Calculated properties

AuZn3 (#187) by MACE-MPA-0 (machine-learned potential) => shear modulus (VRH average) 22.12 GPa, VRH-averaged elastic modulus E 60.63 GPa, elastic modulus C11 90.29 GPa, elastic modulus C12 60.55 GPa, elastic modulus C13 69.74 GPa, elastic modulus C33 145.9 GPa
TaMoN2 (Pmm2) by MACE-MPA-0 (machine-learned potential) => shear modulus (VRH average) 158.0 GPa, VRH-averaged elastic modulus E 421.0 GPa, ν_VRH 0.332, longitudinal acoustic velocity (polycrystalline average) 7.215 km s⁻¹, aggregate shear-wave velocity VS 3.617 km s⁻¹, Debye temperature ΘD from the average sound velocity 551.9 K
CuO (R-3m), on the lattice of NiO by SevenNet-l3i5 (machine-learned potential) => shear modulus (VRH average) 37.81 GPa, VRH-averaged elastic modulus E 105.8 GPa, ν_VRH 0.399, longitudinal acoustic velocity (polycrystalline average) 5.670 km s⁻¹, aggregate shear-wave velocity VS 2.322 km s⁻¹, Debye temperature ΘD from the average sound velocity 370.5 K; vs observed: unstrained CuO (C2/c): shear modulus 47 GPa (polycrystal, measured elastic data extrapolated to full density), Young's modulus 125 GPa (polycrystal, measured elastic data extrapolated to full density), Poisson's ratio 0.31 (polycrystal, measured elastic data extrapolated to full density), Debye temperature 390 K (calorimetric, low-temperature heat capacity)
palmierite-type O8P2Sr3 by PET-MAD-S 1.6 (machine-learned potential) => shear modulus (VRH average) 47.79 GPa, VRH-averaged elastic modulus E 123.2 GPa, elastic modulus C11 157.2 GPa, elastic modulus C12 69.22 GPa, elastic modulus C13 55.90 GPa, elastic modulus C33 201.7 GPa
Al4AsPSb2 (#8) by PET-OMAD-S (machine-learned potential) => shear modulus (VRH average) 32.63 GPa, VRH-averaged elastic modulus E 83.15 GPa, ν_VRH 0.274, empirical Vickers hardness estimate 4.928 GPa, longitudinal acoustic velocity (polycrystalline average) 5.261 km s⁻¹, aggregate shear-wave velocity VS 2.936 km s⁻¹
CrWVO6 (P-421m) by MACE-MPA-0 (machine-learned potential) => shear modulus (VRH average) 81.67 GPa, VRH-averaged elastic modulus E 214.6 GPa, elastic modulus C11 231.2 GPa, elastic modulus C12 168.5 GPa, elastic modulus C13 142.4 GPa, elastic modulus C33 387.9 GPa
NbO6ScSr2 (#123) by PBEsol => shear modulus (VRH average) 90.03 GPa, VRH-averaged elastic modulus E 227.8 GPa, elastic modulus C11 343.5 GPa, elastic modulus C12 80.81 GPa, elastic modulus C13 75.87 GPa
AsGa3Sb2 (#119), constrained to the In3AsSb2 lattice by LDA (remark: doubtful) => shear modulus (VRH average) 23.87 GPa, VRH-averaged elastic modulus E 50.74 GPa, elastic modulus C11 52.02 GPa, elastic modulus C12 0.36 GPa, elastic modulus C13 5.45 GPa, elastic modulus C33 47.51 GPa
C2NbTa (#8) by PET-MAD-S 1.6 (machine-learned potential) => shear modulus (VRH average) 131.3 GPa, VRH-averaged elastic modulus E 331.7 GPa
O4VW (#65) by MACE-MPA-0 (machine-learned potential) (remark: doubtful: it relaxed to a cell whose proportions differ from the given one's by over 8%) => shear modulus (VRH average) 75.19 GPa, VRH-averaged elastic modulus E 198.8 GPa, ν_VRH 0.322, longitudinal acoustic velocity (polycrystalline average) 6.324 km s⁻¹, aggregate shear-wave velocity VS 3.240 km s⁻¹, Debye temperature ΘD from the average sound velocity 478.1 K
Rb4Se4Zr (#215), constrained to the Rb4TiSe4 lattice by PBEsol => shear modulus (VRH average) 8.34 GPa, VRH-averaged elastic modulus E 22.07 GPa, elastic modulus C11 38.41 GPa, elastic modulus C12 12.12 GPa, elastic modulus C44 6.09 GPa
TaNb2C3 (P-6m2) by PET-OMat-S (machine-learned potential) => shear modulus (VRH average) 94.67 GPa, VRH-averaged elastic modulus E 254.2 GPa, elastic modulus C11 426.4 GPa, elastic modulus C12 176.1 GPa, elastic modulus C13 160.7 GPa, elastic modulus C33 588.9 GPa